Simulation summary

PBE+D3(BJ) predicts that LaLuTe₆ (Amm2, orthorhombic) has a density of electronic states g(E) within roughly 0.2 eV on either side of the Fermi level of 0.245 states/eV per atom.
PET-OMat-S (machine-learned potential) gives ordered CuFeAs₀.₅Sb₀.₅ (P4mm, tetragonal) a ΔEf of 0.03 eV per atom.
DFT (PBE) predicts that AlTi₂C MAX phase (pressurized to 6 GPa) has a density of electronic states g(E) within roughly 0.2 eV on either side of the Fermi level of 0.345 states/eV per atom.
DFT (r2SCAN) gives TiZr3O8 (P2/m) (remark: doubtful: it includes the strain energy of another functional's geometry) a ΔEf of -3.56 eV per atom.
DFT-LDA predicts that MnSe (Fm-3m, cubic) has a V/N of 16.8 Å³/atom. In experiments on MnSe (P63mc), the volume is 24.70 Å³/atom (diffraction).
DFT (PBEsol) gives HfIn₂MgO₆ (P-3m1, trigonal) a V/N of 12.6 Å³/atom.
DFT-LDA gives Ge5SiN8 (R-3m) (-1.2% uniaxial strain along [1-100]) a calculated band gap Eg of 2.12 eV.
PBE+U predicts that Cu₂FCl (P4/mmm, tetragonal) (pressurized to 2 GPa) has a calculated direct gap Eg,dir of 3.022 eV.
DFT (PBEsol) gives Sn₃Cu₂AuNi₆ (Immm, orthorhombic) a ΔEf of -0.17 eV per atom.
MACE-MPA-0 (machine-learned potential) predicts that Hf₂PbBaO₆ (Pmm2, orthorhombic) (remark: without LO-TO splitting) has a highest-frequency Γ mode without LO–TO splitting of 710 1/cm.
DFT (PBEsol) predicts that ordered Ta₀.₆Nb₀.₄C (C2/m, monoclinic) (under biaxial strain of +1.2% in the (010) plane) has an a-axis length of 10.55 Å, a cell length b of 3.118 Å, a c-axis length of 7.789 Å, a mass density of 11.75 g/cc, a ⟨dNN⟩ of 2.222 Å and a distance from tantalum to the closest atom in its first coordination shell of 2.216 Å.
PBE+D3(BJ) predicts that WMoSe4 (P-3m1) (+1% biaxial strain in the (0001) plane) has an a-axis length of 3.309 Å, a c-axis length of 25.38 Å, a mass density of 8.218 g/cc, a ⟨dNN⟩ of 2.536 Å, a distance from tungsten to the closest atom in its first coordination shell of 2.540 Å and a d_max from W to its first coordination shell of 2.540 Å.